Calculated properties

compound & symmetry & case & functional & remark & bulk modulus B [GPa] & experimental value \\
\hline
TaNb$_2$N$_3$ & Cm & - & PET-OMat-S+D3(BJ) (machine-learned potential) & - & 342 & - \\
Fe2Pt3Ni3 & C2/m & - & MACE-MPA-0 (machine-learned potential) & - & 207 & - \\
Pd$_2$Ag$_3$Cu$_2$Ga & Pmmm & - & PET-OMat-S (machine-learned potential) & - & 119 & - \\
ZrMoN2 & P4/mmm & - & PET-OMat-S (machine-learned potential) & - & 271 & - \\
In$_2$AlP$_2$As & P3m1 & - & r2SCAN meta-GGA & - & 71 & - \\
AgBiO$_2$ & R$\bar{3}$m & - & r2SCAN meta-GGA & - & 99 & - \\
rock-salt TaC & Fm-3m & - & PET-OMat-S (machine-learned potential) & - & 323 & bulk modulus 330 GPa (298 K, isothermal) \\
WHfSi2 & Pmc21 & - & SevenNet-0 (machine-learned potential) & - & 190 & - \\
NiAl (nickel monoaluminide) & R$\bar{3}$m & starting from the CuPt-type structure & AM05 & - & 159 & NiAl (Pm-3m): bulk modulus 158 GPa \\
Zn$_2$HgS$_2$Se & Cm & - & Stillinger-Weber (force field) & - & 75 & - \\
cristobalite-type aluminium orthophosphate & I$\bar{4}$ & - & DFT (PBE) & - & 20 & AlPO4 (berlinite, P3121): bulk modulus 29.3 GPa (298 K, adiabatic, constant electric field) \\
CuAu-ordered GaAlAs2 & P-4m2 & - & GFN1-xTB (tight binding) & - & 62 & - \\
PtNiGeSi & Pm & - & PET-OMat-S (machine-learned potential) & - & 151 & - \\
WMoO$_4$ & P$\bar{6}$m2 & - & PET-OMat-S+D3(BJ) (machine-learned potential) & - & 135 & - \\
Mg$_3$ZnO$_4$ & P3m1 & - & DFT (PBE) & - & 119 & - \\
marcasite-type FeSe2 & Pnnm & - & DFT-LDA & - & 145 & bulk modulus 121.6 GPa (marcasite type (ferroselite), single crystal, 298 K, second-order Birch-Murnaghan fit to 46 GPa, X-ray diffraction under pressure) \\
Cu$_2$In$_2$O$_5$ & P6$_3$/mmc & - & MACE-MPA-0 (machine-learned potential) & - & 125 & - \\
FeIr$_6$Au & P4/mmm & - & MACE-MPA-0 (machine-learned potential) & - & 305 & - \\
TiTaW$_6$ & Pmmm & - & EAM (force field) & - & 260 & - \\
Al$_3$PAs$_2$ & P3m1 & - & revPBE & - & 70 & - \\
SnC$_8$Si & P1 & ordered P1 structure with 80% unlike-atom pairs & PET-OMat-S (machine-learned potential) & - & 253 & - \\
Ga$_4$P$_2$AsSb & Cm & - & PET-OMat-S (machine-learned potential) & - & 60 & - \\
rock-salt hafnium(III) nitride & - & - & DFT-LDA & - & 305 & bulk modulus 306 GPa (rock salt, from single-crystal elastic constants) \\
In$_4$AsP$_3$ & Cc & - & PET-OMAD-S (machine-learned potential) & - & 61 & - \\
CsMn$_2$B$_2$ & I4/mmm & - & MACE-MPA-0 (machine-learned potential) & - & 39 & - \\
Hg$_4$SeTe$_3$ & P$\bar{4}$3m & - & Stillinger-Weber (force field) & - & 44 & - \\
YH2Cl & P6/mmm & - & DFT (PBEsol) & - & 65 & - \\
Na$_2$TaNbO$_6$ & R3 & - & MACE-MPA-0 (machine-learned potential) & - & 111 & - \\
LiNbO3-type MgTiO3 & R3c & - & DFT (PBEsol) & - & 171 & MgTiO3 (R-3): bulk modulus 161 GPa (single crystal, high-pressure single-crystal X-ray diffraction) \\
NaLiTa$_2$O$_6$ & R3 & - & MACE-MPA-0 (machine-learned potential) & - & 71 & - \\
BiGaO$_3$ & C2/m & - & MACE-MPA-0 (machine-learned potential) & - & 100 & - \\
Ti$_3$WGe$_8$ & Amm2 & - & SevenNet-0 (machine-learned potential) & doubtful: it relaxed to a cell whose proportions differ from the given one's by over 8% & 121 & - \\